Simulation summary

Crystal, Space group, Case, observed, Method, Remark, Result
(111)-oriented γ′-TaCo3 surface, -, film 4.1 angstroms in thickness, -, GGA-PBEsol, -, density of states within about 0.2 eV of the Fermi level 1.910 states/eV per atom
PtTe, "R-3m, no. 166", "2D sheet, 3-layer stack", -, LDA, -, work function 4.71 eV
SnGeSe4, "P-3m1, no. 164", "neutral antisite Ge on the Sn sublattice, periodic cell with 36 atoms", -, LDA, -, density of states within about 0.4 eV of the Fermi level 0.284 states/eV per atom
disilicon dinitride oxide (Si2N2O), "Cmc21, no. 36", "Sb incorporated on the Si sublattice, 1-in-12 replacement", -, SevenNet-l3i5 (machine-learned potential), -, substitution energy 5.72 eV
HfSiC2, "R3m, no. 160", "neutral Si vacancy, periodic cell with 28 atoms", -, GGA-PBE, -, net spin moment of the cell 2 μB; largest spin moment on one atom 0.126 μB
beta-Ge3N4, P63/m, -, -, HSE06@PBE, -, theoretical widest gap near the Fermi level 3.307 eV; theoretical gap between filled and empty levels 3.307 eV
SnSb2Te4, "R-3m, no. 166", "2D sheet, 2-layer stack", -, rev-vdW-DF2, -, hole mass (harmonic mean over directions) 1.509 m_e
Rb3AuO2, R-3c, "neutral Rb vacancy, 24-atom cell, from the pure elements", -, PBEsol+D3(BJ), doubtful: it includes the strain energy of another functional's geometry, defect formation energy 2.40 eV
(110)-oriented cubic potassium borohydride surface, "F-43m, no. 216", film 9.4 angstroms in thickness, -, LDA, -, surface energy 0.31 J/m²
WMoTe4, "C2/m, no. 12", -, -, rev-vdW-DF2, -, energy of formation -0.15 eV per atom
NbSSe, "Pm, no. 6", "Bi incorporated on the Nb sublattice (next to 2 S and 4 Se), 12.5% Bi substitution", -, r2SCAN+D3(BJ), -, lattice constant a 6.013 Å; lattice constant b 3.460 Å; lattice constant c 6.611 Å; mean distance from the doped site to its 6 nearest neighbours 2.811 Å; change in volume per atom 4.363 %
tin dioxide (SnO2), -, "(001) surface slab, with a thickness of about 8 Å", -, PBE0@PBE, -, theoretical band gap 2.87 eV
GeBiScTe4, -, "neutral Te vacancy (next to 3 Ge and 3 Sc) in a sheet, periodic cell with 28 atoms", -, WC, doubtful, electron affinity 4.64 eV
orthorhombic SiS2, Ibam, "Sn substituting for Si, 1 in 16", -, PBE+D3(BJ), -, theoretical widest gap near the Fermi level 2.272 eV; theoretical gap between filled and empty levels 2.272 eV
InGaAl2O6, "R3, no. 146", "neutral Al vacancy (site 2 of 2), 40-atom host supercell, chemical potentials taken from the elemental phases", -, r²SCAN, doubtful: it includes the strain energy of another functional's geometry, defect formation energy 12.41 eV
MoWTe2Se2, "P3m1, no. 156", "As incorporated on the Se sublattice (next to 3 W), 25% As substitution", -, rev-vdW-DF2, -, lattice constant a 3.419 Å; lattice constant c 13.39 Å; mean distance from the doped site to its 3 nearest neighbours 2.557 Å; change in volume per atom -1.033 %
(11-20)-oriented In3AlP4 surface, "P3m1, no. 156", film 4.1 angstroms in thickness, -, GGA-PBEsol, -, surface energy 0.57 J/m²
monoclinic Cu2GeS3, Cc, "(010) surface, 11.3 Å film", -, GGA-PBE, -, ionization potential 5.04 eV
HfNi2Si2, I4/mmm, "(100) surface, 9.3 Å film", -, GGA-PBE, -, density of states within about 0.2 eV of the Fermi level 0.700 states/eV per atom
Hf4ZrC5, "C2/m, no. 12", "neutral native Hf interstitial, periodic cell with 30 atoms", -, r2SCAN+rVV10, -, density of states within about 0.4 eV of the Fermi level 0.204 states/eV per atom
demicheleite-(Br) (bismuth sulfobromide), -, "Te incorporated on the Br sublattice, 25% Te substitution", "undoped BiSBr (SbSI type, Pnma): band gap = 1.88 eV", HSE06+D3(BJ), -, theoretical widest gap near the Fermi level 0.855 eV; theoretical gap between filled and empty levels 0.000 eV; net spin moment of the cell 0.999 μB; largest spin moment on one atom 0.498 μB
Cd4SSeTe2, Pmm2, -, -, GGA-PBEsol, -, volume 30.2 Å³ per atom
selenium (Se), "Pm-3m, no. 221", -, Se (P21/c): volume = 30.28 Å³/atom (diffraction), r²SCAN, -, volume 22.3 Å³ per atom
Ti6BSi2, "P-62m, no. 189", "neutral antisite B on the Si sublattice, periodic cell with 27 atoms", -, GGA-PBE, -, density of states within about 0.4 eV of the Fermi level 0.798 states/eV per atom
rhombohedral bismuth, -, "substitutional Sb impurity, 12.5% Sb substitution", -, LDA, doubtful, density of states within about 0.4 eV of the Fermi level 0.239 states/eV per atom
W5Ge3, P63/mcm, "neutral W vacancy (8-fold site), 32-atom cell", -, GGA-PBE, -, density of states within about 0.4 eV of the Fermi level 0.640 states/eV per atom
(100)-oriented tetragonal zirconium dioxide surface, -, film 10.8 angstroms in thickness, "ZrO2 (tetragonal, P42/nmc): mean surface energy = 0.9 J/m² (nanostructure, surface enthalpy, nanocrystalline samples, area from XRD crystallite size, oxide melt solution calorimetry)", LDA, doubtful: it includes the strain energy of another functional's geometry, surface energy 1.44 J/m²
In4As3P, "P-43m, no. 215", "neutral P vacancy, 32-atom host supercell, chemical potentials taken from the elemental phases", -, GGA-PBEsol, -, defect formation energy 2.59 eV
(100)-oriented ε-Ag3Sn surface, -, film 4.8 angstroms in thickness, -, r2SCAN+rVV10, doubtful: it includes the strain energy of another functional's geometry, surface energy 0.92 J/m²
(10-10)-oriented Pb2SnSeTe2 surface, "P-3m1, no. 164", film 15.7 angstroms in thickness, -, LDA, -, surface energy 0.47 J/m²
hafnium titanate (HfTiO4), "P-421m, no. 113", "Zr incorporated on the Hf sublattice, 1-in-4 replacement", "HfTiO4 (orthorhombic, Pbcn): optical gap = 3.42 eV (nanostructure, nanocrystalline sputtered film, allowed indirect transition, optical transmission)", mBJ, -, theoretical widest gap near the Fermi level 3.345 eV; theoretical gap between filled and empty levels 3.345 eV
silicon (Si), -, -, volume = 20.02 Å³/atom (diffraction), optB88-vdW, -, volume 21.0 Å³ per atom